DFT results

compound; space group; case; measured; functional; remark; result
PbGe3Si14C2; No. 6; biaxially strained by +2% in the (100) plane; -; DFT (PBEsol); -; calculated band gap 0.00 eV
AuAgSn4; No. 12; -; -; PET-OMat-S (machine-learned potential); -; elastic Debye temperature 129.6 K
Bi2YInO6; No. 7; (001) plane strained biaxially by +2.4%, remaining dimensions unchanged; -; DFT (r2SCAN); doubtful; mean electron effective mass 0.67 electron masses
Y6Ag4AlGa; No. 12; biaxially strained by +1.6% in the (010) plane; -; BEEF-vdW; -; density of states within about 0.4 eV of the Fermi level 0.915 states/eV per atom
WCo3Si4; No. 146; -; -; hybrid DFT (HSE06); -; formation energy -0.14 eV per atom
Li4UO5; No. 87; biaxially strained by +0.75% in the (001) plane; -; r²SCAN+rVV10+SOC; -; calculated band gap 1.94 eV
NiCo6Ag; No. 123; at 9 gigapascals; -; DFT (PBEsol); -; calculated band gap 0.00 eV
BaLi2Pd; No. 63; -; -; PET-OMat-S (machine-learned potential); -; bulk modulus 24 GPa
Ni2AgCu2In; No. 187; -; -; optB88-vdW; -; density of states within about 0.2 eV of the Fermi level 0.506 states/eV per atom
Cu2GaAlS4; No. 82; -; -; WC; -; hole mass (harmonic mean over directions) 0.549 m_e
UFeS3; No. 63; under uniaxial strain of +2.4% in the [001] direction, other dimensions fixed; -; DFT (PBEsol); -; "mean distance to the nearest neighbour 2.387 Å; shortest distance from Fe to its first shell of neighbours 2.297 Å; longest distance from Fe to its first shell of neighbours 2.299 Å"
La2Mo2C3; No. 12; -; -; DFT (LDA); -; density of states within about 0.2 eV of the Fermi level 0.400 states/eV per atom
Sn3ZrS3Se5; Cm; -; -; HSE06+D3(BJ); -; calculated band gap 0.62 eV
Pb5SSe4; C2/m; -1% biaxial strain in the (001) plane; -; PET-MAD-S 1.6 (machine-learned potential); -; "energy relative to the unstrained cell 1.507 meV/atom; mean in-plane stress, positive in tension -0.840 GPa"
Ti4IrRh3As4; No. 215; -; -; DFT (PBEsol); -; volume 16.6 Å³ per atom
alpha-quartz silicon(IV) oxide; -; -; volume 13.03 Å³/atom (diffraction); rev-vdW-DF2; -; volume 12.4 Å³ per atom
Ag3BiO4; No. 121; -; -; PET-OMat-S (machine-learned potential); without LO-TO splitting; highest zone-center phonon frequency 467 cm⁻¹
La4Zn4InGa3; No. 6; -; -; hybrid DFT (HSE06); -; volume 23.6 Å³ per atom
CaAu2Si2; No. 139; -; -; hybrid DFT (HSE06); doubtful: it includes the strain energy of another functional's geometry; formation energy -0.46 eV per atom
IrPd7; No. 225; -; -; mBEEF; -; volume 14.5 Å³ per atom
KIn2TiCl6; R3; -; -; PET-OMat-S (machine-learned potential); without LO-TO splitting; highest zone-center phonon frequency 264 cm⁻¹
Mn2W3Sn; Cmmm; -; -; PBEsol+DMFT; -; calculated band gap 0.00 eV
Pd8Sn2Bi; C2/m; +0.8% uniaxial strain along [100]; -; hybrid DFT (HSE06); -; calculated band gap 0.00 eV
TaPt3S3Se5; P3m1; -; -; MS0; doubtful: it includes the strain energy of another functional's geometry; formation energy -0.42 eV per atom